Simulation summary

rhombohedral WMo (space group R$\bar{3}$m) (at 6 GPa) was studied in PBE, where its DOS near E$_{F}$ (about ±0.2 eV) equals 0.762 states/eV per atom and its average Fermi velocity equals 6.796 10⁵ m/s.

Within r2SCAN+rVV10, NbTiS4 (space group P-6m2) (+3.38% shear strain between [11-20] and [1-100]) is found to have a DOS near E$_{F}$ (about ±0.2 eV) of 0.482 states/eV per atom.

CsLaIrO4 (space group I4mm) (on the lattice of RbLaIrO4) was studied in BLYP, where its DOS near E$_{F}$ (about ±0.2 eV) equals 0.597 states/eV per atom.

Within rev-vdW-DF2, CdCuGe2O4 (space group P4mm) is found to have a DOS near E$_{F}$ (about ±0.2 eV) of 0.254 states/eV per atom, a spin polarization near the Fermi level of -15.10 % and a largest on-site spin moment of 0.481 Bohr magnetons.

tetragonal AgTiCo$_{6}$C$_{2}$ (space group P4/mmm) (on the lattice of MgTiCo6C2) was studied in PBE, where its DOS near E$_{F}$ (about ±0.2 eV) equals 0.759 states/eV per atom, its spin polarization near the Fermi level equals -53.87 % and its largest on-site spin moment equals 0.903 Bohr magnetons.

Within LDA, WCo2 (space group Fd-3m) is found to have a DOS near E$_{F}$ (about ±0.2 eV) of 1.619 states/eV per atom and a largest on-site spin moment of 0.001 Bohr magnetons.

Within PBEsol, trigonal HfNbCN (space group P3m1) is found to have a DOS near E$_{F}$ (about ±0.2 eV) of 0.650 states/eV per atom and an average Fermi velocity of 3.037 10⁵ m/s.

Within PBEsol, tetragonal Ni$_{8}$CO (space group P4/mmm) is found to have a DOS near E$_{F}$ (about ±0.2 eV) of 1.341 states/eV per atom, a spin polarization near the Fermi level of -41.39 % and a largest on-site spin moment of 0.642 Bohr magnetons.

Within PBE, hexagonal ZrMoSi (space group P$\bar{6}$2m) (at 3 GPa) is found to have a DOS near E$_{F}$ (about ±0.2 eV) of 1.012 states/eV per atom.

R8 Ge was studied in PBE, where its DOS near E$_{F}$ (about ±0.2 eV) equals 0.141 states/eV per atom.

hexagonal BaSi$_{2}$ (space group P6/mmm) was studied in PW91, where its DOS near E$_{F}$ (about ±0.2 eV) equals 0.642 states/eV per atom and its average Fermi velocity equals 5.342 10⁵ m/s.

tetragonal HfTlAlP$_{2}$ (space group P$\bar{4}$m2) was studied in PBE, where its DOS near E$_{F}$ (about ±0.2 eV) equals 0.754 states/eV per atom.

Within SCAN, orthorhombic InGaNAs (space group Pmm2) (-1% biaxial strain in the (100) plane) is found to have a DOS near E$_{F}$ (about ±0.2 eV) of 0.185 states/eV per atom and an average Fermi velocity of 4.332 10⁵ m/s.

monoclinic Pt$_{3}$PdGeSi$_{3}$ (space group Pm) was studied in revTPSS, where its DOS near E$_{F}$ (about ±0.2 eV) equals 0.252 states/eV per atom.

cubic Ag$_{2}$CuSn (space group Fm$\bar{3}$m) was studied in PBE, where its DOS near E$_{F}$ (about ±0.2 eV) equals 0.224 states/eV per atom, its average Fermi velocity equals 11.59 10⁵ m/s, its c$_{11}$ equals 74.62 GPa, its c$_{12}$ equals 85.64 GPa, its c$_{44}$ equals 32.74 GPa and its free-carrier plasma energy averaged over all directions equals 6.597 eV.

Within PBEsol, monoclinic PtPd$_{2}$NiSi$_{4}$ (space group Pm) (+2% uniaxial strain along [100]) is found to have a DOS near E$_{F}$ (about ±0.2 eV) of 0.290 states/eV per atom, an E(ε) − E(0) of 2.962 meV/atom and a uniaxial stress (tension positive) of 2.938 GPa.

NbMoS2Se2 (space group P3m1) (-2.4% biaxial strain in the (0001) plane) was studied in GFN1-xTB (tight binding), where its DOS near E$_{F}$ (about ±0.2 eV) equals 0.735 states/eV per atom, its E(ε) − E(0) equals 9.493 meV/atom and its average in-plane stress (tensile positive) equals -3.787 GPa.

Ni2CuSn (space group Fm-3m) was studied in PBEsol, where its DOS near E$_{F}$ (about ±0.2 eV) equals 0.541 states/eV per atom, its average Fermi velocity equals 6.201 10⁵ m/s, its c$_{11}$ equals 170.5 GPa, its c$_{12}$ equals 173.8 GPa and its c$_{44}$ equals 99.09 GPa.

Within vdW-DF2, monoclinic Si$_{7}$C (space group Cm) is found to have a DOS near E$_{F}$ (about ±0.2 eV) of 0.079 states/eV per atom.

CoAl (space group Cm) (+2% biaxial strain in the (010) plane) was studied in LDA, where its DOS near E$_{F}$ (about ±0.2 eV) equals 0.918 states/eV per atom, its spin polarization near the Fermi level equals -14.73 % and its largest on-site spin moment equals 0.317 Bohr magnetons.

Within r2SCAN, B2 FeRh is found to have a DOS near E$_{F}$ (about ±0.2 eV) of 0.795 states/eV per atom, an average Fermi velocity of 3.279 10⁵ m/s, a spin polarization near the Fermi level of -81.01 %, an arithmetic mean of the Voigt and Reuss shear moduli of 86.84 GPa, a Hill Young's modulus E$_{H}$ of 230.0 GPa and a c$_{11}$ of 302.2 GPa. Experiment gives FeRh (Pm-3m) a Young's modulus of 170 GPa (measured Young's modulus).

tetragonal SiSn (space group I$\bar{4}$m2) (at 6 GPa) was studied in PBEsol, where its DOS near E$_{F}$ (about ±0.2 eV) equals 0.376 states/eV per atom and its average Fermi velocity equals 13.02 10⁵ m/s.

SrZrPt2Bi2 (space group R3m) (+2.25% biaxial strain in the (0001) plane) was studied in PBEsol (remark: doubtful), where its DOS near E$_{F}$ (about ±0.2 eV) equals 0.101 states/eV per atom.

trigonal VNbSe$_{2}$S$_{2}$ (space group P3m1) was studied in rev-vdW-DF2, where its DOS near E$_{F}$ (about ±0.2 eV) equals 0.610 states/eV per atom, its spin polarization near the Fermi level equals -1.25 % and its largest on-site spin moment equals 0.733 Bohr magnetons.